crystal & space group & method & result & measured \\
\hline
fluorite-type AuGa2 & - & vdW-DF3-opt2 & lattice constant a 6.174 Å & a = 6.079 Å (polycrystal, X-ray diffraction) \\
Fe2P & P-62m & GGA-PBEsol & lattice constant a 5.653 Å; unit-cell edge length c 3.426 Å & a = 5.867, c = 3.458 Å (diffraction) \\
LiSrAlF6 & P-31c & GGA-PBE & lattice constant a 5.158 Å; unit-cell edge length c 10.353 Å & a = 5.084, c = 10.21 Å (LiCaAlF6 type) \\
LaO4P & P2_1/c, monoclinic & GGA-PBEsol & lattice constant a 6.465 Å; unit-cell edge length c 8.240 Å & a = 6.839, b = 7.075, c = 6.508 Å (monazite, P21/n setting, powder XRD, on the paper's own axes) \\
Cs2In2O16Te6 & P-1, triclinic & HSEsol & lattice constant a 5.779 Å; length of lattice vector b 7.794 Å; unit-cell edge length c 11.173 Å; unit cell angle ∠(b, c) 78.41 °; angle between the a and c axes 89.65 °; unit-cell parameter γ 71.47 ° & - \\
SrHfO3 & Pnma & LAK & lattice constant a 5.836 Å; length of lattice vector b 8.220 Å; unit-cell edge length c 5.808 Å & a = 4.069 Å (perovskite, on the paper's own axes) \\
Ba3ClO10P3 & Pca2_1, orthorhombic & BLYP & lattice constant a 14.682 Å; length of lattice vector b 5.752 Å; unit-cell edge length c 14.534 Å & a = 14.277, b = 5.597, c = 14.159 Å (293 K, diffraction, on the paper's own axes) \\
ilmenite FeO3Ti & R-3, rhombohedral & LAK & lattice constant a 5.134 Å; unit-cell edge length c 13.846 Å & a = 5.09, c = 14.06 Å (E2_2) \\